Simulation summary

* (001) rock salt TaC surface [Fm-3m, #225], t_film = 9.0 Å: GGA-PBE electron work function 3.49 eV [experimental value: work function 4.3 eV ((001) face, experiment quoted from Aizawa)]
* (100) AuRbI3 surface [C2/m, #12], t_film = 17.6 Å: GGA-PBEsol electron affinity (EA) 4.44 eV
* NaK2Cl3 [P-3m1, #164]: PBE+D3(BJ) (remark: doubtful: it includes the strain energy of another functional's geometry) ΔEf -2.06 eV atom⁻¹
* ZnCdMg2S4 [R-3m, #166]: GGA-PBEsol a-axis length 3.679 Å, c lattice constant 36.06 Å
* (100) Lu4S5O surface [C2, #5], t_film = 4.9 Å: HSE06+D3(BJ) electron affinity (EA) 2.75 eV
* Sn2S3Te [P3m1, #156]: DFT-LDA density of states within about 0.4 eV of the Fermi energy 0.260 states/eV per atom
* layered α-AlLiO2, neutral F interstitial, periodic cell with 28 atoms: DFT-LDA total spin moment ms of the cell 1 μB, largest single-site spin moment (m_max) 0.414 μB
* beta-Sn3N4 [P63/m]: GGA-PBE (remark: doubtful: it includes the strain energy of another functional's geometry) ΔEf 0.33 eV atom⁻¹
* Pd [Fm-3m], (111) surface, 9.1 Å film: PW91 (remark: doubtful: it includes the strain energy of another functional's geometry) γ_surf 1.31 J m-2 [experimental value: Pd (fcc, Fm-3m): mean surface energy 2.1 J/m²]
* Al2Ga2AsSb3 [R3m, #160], Cd replacing Al (site 1 of 2), 1 of 8 replaced: DFT-LDA (remark: doubtful: it includes the strain energy of another functional's geometry) ΔE_sub 0.90 eV
* Ge4TeS3 [Pm-3m]: GGA-PBEsol bulk modulus 67 GPa
* MoWSe4 [P-1, #2], Sb replacing Mo, 1 of 4 replaced: HSE06 hybrid DFT (remark: doubtful) total spin moment ms of the cell 1 μB
* rock-salt YSe [Fm-3m], (001) surface, 11.4 Å film: optB86b-vdW electron work function 3.00 eV
* LiNbO3-type MgSiO3: PBE0 computed bandgap energy 8.14 eV [experimental value: MgSiO3 (enstatite, Pbca): band gap 8.8 eV (300 K, normal-incidence specular reflectance)]
* YScO3 [C2/m, #12], neutral missing Y atom, periodic cell with 30 atoms: GGA-PBE total spin moment ms of the cell 3 μB, largest single-site spin moment (m_max) 0.621 μB
* Al3Ga2As5, thin (100)-oriented layer, approximately 8 Å thick, {110} in cubic notation, with antimony replacing the outermost arsenic: vdW-DF VBM depth below vacuum 4.55 eV
* Au5Ag, (110) film, about 8 Å thick ({210} on the underlying cubic axes), with Pt for the outermost Au: GGA-PBEsol mean nearest-neighbor separation 2.702 Å, thickness between the outermost atoms 6.691 Å, shortest interatomic distance between a substituted site and the remainder of the film 2.644 Å
* ZrHfS4 [P2_1/m, #11], In replacing Zr, 1 of 4 replaced: GGA-PBE (remark: doubtful: the moment doesn't fit the electron count, so bands are partly filled on this k-mesh) total spin moment ms of the cell 0.581 μB, largest single-site spin moment (m_max) 0.116 μB
* ZnMgSe2, thin (11-20)-oriented layer, film thickness ~8 Å: HSE06@PBE electron affinity (EA) 3.32 eV
* MoGeSi [I4mm, #107]: GGA-PBE a-axis length 3.277 Å, c lattice constant 8.081 Å, volumetric mass density 7.527 g/cm3, mean nearest-neighbor separation 2.636 Å, minimum atomic pair distance r_min 2.633 Å
* Mg2SiGeO6 [Cm]: MACE-MPA-0 (machine-learned potential) ΔEf -2.45 eV atom⁻¹
* (001) B1 AlN surface, t_film = 6.1 Å: HSE06@PBE VBM depth below vacuum 5.70 eV [experimental value: AlN (P63mc): ionisation energy 9.5 eV (air-exposed epitaxial film, unchanged after sputter and anneal, synchrotron ARUPS)]
* VWNbTaO8 [Pm, #6]: DFT-LDA volumetric mass density 8.168 g/cm3, mean nearest-neighbor separation 1.943 Å, a-axis length 4.790 Å, length of lattice vector b 2.820 Å, c lattice constant 9.583 Å, ∠(a, c) of the conventional cell 90.33 deg
* AlAs, Zn replacing Al, with 6.25% zinc: GGA-PBE a-axis length 5.734 Å, average bond length at the dopant site (4 nearest neighbors) 2.476 Å, volumetric strain based on volume per atom -0.103 %
* (001) NiPd2RuGe2 surface [P-4m2, #115], t_film = 19.2 Å: DFT-LDA electron work function 5.04 eV
* Zn2SSe [P-4m2], neutral S vacancy, 32-atom cell, from the pure elements: MACE-MPA-0+D3(BJ) (machine-learned potential) E_form 3.99 eV
* (100) Na3K2Cl5 surface [I4/mmm, #139], t_film = 6.3 Å: r²SCAN0+D4 computed Eg (direct) 6.484 eV
* W2Ti2C3Si [P-3m1]: GGA-PBE density of states within about 0.4 eV of the Fermi energy 0.400 states/eV per atom
* (010) TiZrPb2O6 surface [Amm2, #38], t_film = 16.0 Å: revPBE VBM depth below vacuum 5.31 eV
* NiCuAl2 [P4/mmm], neutral Cu-on-Ni antisite, 32-atom cell: GGA-PBE density of states within about 0.4 eV of the Fermi energy 0.230 states/eV per atom
* (100) CoSc3C4 surface [Immm, #71], t_film = 6.8 Å: GGA-PBEsol density of states within about 0.2 eV of the Fermi energy 0.746 states/eV per atom
* Ga7InSe5S3, isolated sheet: MACE-MPA-0 (machine-learned potential) ΔEf -0.60 eV atom⁻¹